Simulation summary

crystal & space group & case & observed & method & calculated smallest direct gap [eV] \\
\hline
rhombohedral perovskite LAO & - & 6 GPa & LaAlO3 (R-3c) at ambient pressure: band gap 5.6 eV (single crystal, optical measurement) & LDA & 3.791 \\
AlGa3P4 & I-42m & - & - & HSE06@PBE & 2.289 \\
c-boron arsenide & - & under biaxial strain of +1.5% in the (001) plane & unstrained BAs (zinc blende, F-43m): smallest direct gap 4.12 eV (300 K, spectroscopic ellipsometry) & HSE06 & 3.901 \\
beryllium molybdate (BeMoO$_{4}$) & F$\bar{4}$3m, No. 216 & - & - & PBEsol & 4.243 \\
3R-WSe2 & R3m & - & WSe2 (2H, P63/mmc): smallest direct gap 1.71 eV (77 K, A exciton transition energy, exciton binding not added) & LDA & 1.593 \\
zinc-blende gallium phosphide & - & under biaxial strain of +1.6% in the (001) plane & unstrained GaP (F-43m): smallest direct gap 2.76 eV (E0 transition) & HSE06@PBE & 2.519 \\
thallium bismuth sulfide (TlBiS$_{2}$) & R$\bar{3}$m, No. 166 & - & band gap 0.4 eV & PBEsol & 0.163 \\
InAl$_{2}$N$_{3}$ & I$\bar{4}$m2, No. 119 & under biaxial strain of -3% in the (001) plane & - & HSE06@PBE & 2.954 \\
CaAl2Si2-type BaMg$_{2}$As$_{2}$ & P$\bar{3}$m1, No. 164 & - & - & GW (G₀W₀@PBE) & 2.274 \\
InGaN2 & P3m1 & - & In0.5Ga0.5N (alloy, wurtzite, P63mc): band gap 1.75 eV (film, 295 K, optical absorption) & HSE03 & 1.223 \\
O3-NaRhO$_{2}$ & - & - & band gap 1.8 eV (298 K, UV-vis diffuse reflectance) & HSE06@PBE & 3.215 \\
rock-salt BaSe & Fm-3m & +1.5% biaxial strain in the (001) plane, other dimensions held & unstrained BaSe (NaCl structure, Fm-3m): smallest direct gap 3.66 eV (2 K, at X) & MS2 & 2.528 \\